compound & space group & case & measured & functional & remark & result \\
\hline
Na2Ba2V3F12 & R3, no. 146 & - & - & r2SCAN+U & the magnetic order is undecided & magnetization M 0.16 μ_B/atom \\
Li4PrZnSb3 & R3m & - & - & r2SCAN+rVV10 & - & theoretical density 4.99 g/cc; signed distance to the hull of all other phases (positive above) 27 meV/atom \\
LaPd3O4 & Pm-3n, no. 223 & - & - & r2SCAN & - & magnetization M 0.00 μ_B/atom \\
zinc-blende CdS & F-43m & - & - & DD-RSH-CAM with spin-orbit coupling & - & computed bandgap difference (lowest direct − fundamental, DD-RSH-CAM) 0.00 eV \\
LiRhTiO4 & Imma, no. 74 & - & - & LDA & - & magnetization M 0.00 μ_B/atom \\
Zn2P2Se6 & R-3, no. 148 & gap: HSE06, wavelength: 589, thickness: 500 & - & an independent-particle absorption spectrum (r2SCAN+rVV10, shifted to HSE06's gap) & - & computed optical absorption edge minus bandgap 0.51 eV; polarization anisotropy of the absorption onset 0.41 eV; absorption coefficient at 589 nm 0.00 per μm; photovoltaic efficiency limit for an absorber thickness of 500 nm 7.2 %; RI at 589 nm 3.06; birefringence at 589 nm 0.627 \\
NaNbCl6 & C2, no. 5 & - & NaNbCl6 (P21/c): volume 26.04 Å³/atom (diffraction) & r2SCAN+rVV10 & - & V/N 26.8 Å^3/atom \\
Na2CoO3 & C2/m & - & - & HSE06 & - & computed E_g (direct) 2.79 eV; theoretical density 4.23 g/cc \\
CaSiN2 & I-42d, no. 122 & - & CaSiN2 (orthorhombic, Pbca): optical gap 4.16 eV (powder, diffuse reflection spectrum) & an optimally tuned hybrid & - & computed E_g 5.96 eV \\
BaBeO2 & Cmce, no. 64 & - & - & PBEsol, at the excited state's structure & - & Ce³⁺ 5d level depth below the CBM 0.98 eV \\
ZnMn2O4 & Imma, no. 74 & - & ZnMn2O4 (spinel, I41/amd): band gap 1.7 eV (p-type) & PBE & - & computed E_g 0.00 eV \\
CoNi2H2 & Immm, no. 71 & - & - & r2SCAN & - & maximum local magnetic moment 1.77 μ_B; net magnetization 0.00 T; absolute DOS spin polarization at E_F 0.0 %; energetic preference for ferromagnetism over the lowest-lying alternative ordering -50.1 meV per magnetic atom \\
PbLa2S4 & I-42d, no. 122 & - & - & HSE06 & - & computed E_g (direct) 3.07 eV \\
LiIrB & Fddd, no. 70 & - & - & PBE & - & magnetization M 0.00 μ_B/atom \\
Na5Cr2Nb3O10 & R3m & - & - & r2SCAN & - & theoretical density 5.13 g/cc; atomisation energy per atom 5.38 eV atom⁻¹ \\
NbSeS & P-6m2, no. 187 & - & - & optB86b-vdW & - & magnetization M 0.00 μ_B/atom \\